## InGa2Al2As5 (space group Cm), neutral As vacancy (next to 1 Al and 3 In), 30-atom cell, from the pure elements
DFT (LDA) results
remark: doubtful: it includes the strain energy of another functional's geometry
formation energy: 2.32 eV

## Ga3B3AsSb5 (space group Cm)
PET-OMat-S (machine-learned potential) results
bulk modulus: 64 GPa

## B6P5N (space group Cm), neutral B vacancy (VB) (site 2 of 4), 36-atom host supercell, chemical potentials taken from the elemental phases
LAK results
remark: doubtful: it includes the strain energy of another functional's geometry
formation energy: 3.80 eV

## cubic spinel CdIn2O4, neutral O vacancy (VO), 28-atom supercell
DFT (PBE) results
mean outward shift of the defect site's first shell of neighbours: -0.068 Å
largest shift of a host atom: 0.315 Å

## BaSi (space group Cmcm), (001)-oriented surface, film thickness 8.2 Å
DFT (PBEsol) results
density of states within about 0.2 eV of the Fermi level: 0.887 states/eV per atom

## MgTe, film with its surfaces parallel to the (11-20) planes, thickness ≈ 9 Å
PW91 results
ionization energy: 5.86 eV

## Sb2SeTe2 (space group R3m)
PBE+D3(BJ) results
calculated band gap: 0.18 eV
experiment: Sb2SeTe2 (alloy, R-3m): band gap = 0.24 eV (300 K, infrared transmission)

## Al3PAs2 (space group P3m1), (11-20)-oriented surface, film thickness 6.0 Å
PBE+D3(BJ) results
calculated band gap: 0.35 eV